Computed values

| Formula | Space group | System | Theory | Remark | Result | lab value |
|---|---|---|---|---|---|---|
| PbCdTeO6 | P312 | - | HSE06 hybrid DFT | - | calculated minimum direct band gap 2.59 eV | - |
| GaAs (thickness 0.5 um, dopant conc. 2E+15 cm-3) | - | - | GGA-PBEsol | - | energy of formation from the binary constituents 0.0 meV per atom | - |
| Si: the Si(001) surface with 1 Cl, 1 P and 4 H added, structure 3035fd | - | - | Our DFT code (PBEsol) | - | E_rel (start = 0) -4.56 eV | - |
| AlSb–30% GaSb solid solution with 10^18.5 cm⁻³ Zn doping, grown at 520 °C (anion share 0.5) | - | - | Our DFT code (r2SCAN) | in holes, at the solubility limit | log10 of the doping limit per cubic centimeter 20.25 | - |
| LuCo2SiC | Cmcm | interstitial H | r2SCAN meta-GGA | - | binding energy of an extra hydrogen atom to the host lattice -0.60 eV; ΔV on adding one H atom 2.4 Å3; change in total cell magnetisation on addition of one hydrogen atom 0.00 μB | - |
| InAlTeO6 | No. 149 | - | DFT-LDA | - | mass density 6.25 g cm⁻³ | - |
| BaPTe3 | No. 14 | - | PBEsol, on the structure from r2SCAN+rVV10 | - | electronic dielectric constant calculated with PBEsol 9.93 | - |
| +0.5%-strained Ru/Co2/Rh1 heterostructure | - | - | Quantum ESPRESSO (ultrasoft) | - | electron work function 5.13 eV | - |
| PbFCl-type NdSF | - | - | r2SCAN meta-GGA | 4f moments left out | magnetic moment 0.0 μ_B/atom | - |
| H\|Ge1Si1\|H at +1% strain with 8.4×10¹² holes per cm² | - | - | r2SCAN meta-GGA | - | Stark shift of the band gap 17 meV; gate voltage Vg -0.903 V; capacitance equivalent thickness 1.73 nm | - |
| SiH2(NMe2)(NEt2), 120 °C | - | - | B3LYP-D3(BJ) energies with OrbMol vibrations in transition-state theory | - | log₁₀ of the selectivity S for oxide 10.0 | - |
| Li2GeO3 | No. 12 | - | PBE0 | - | calculated minimum direct band gap 7.45 eV; mass density 4.46 g cm⁻³ | Li2GeO3 (Cmc21): optical gap 6.0 eV; Li2GeO3 (orthorhombic, Cmc21): density 3.53 g/cm³ |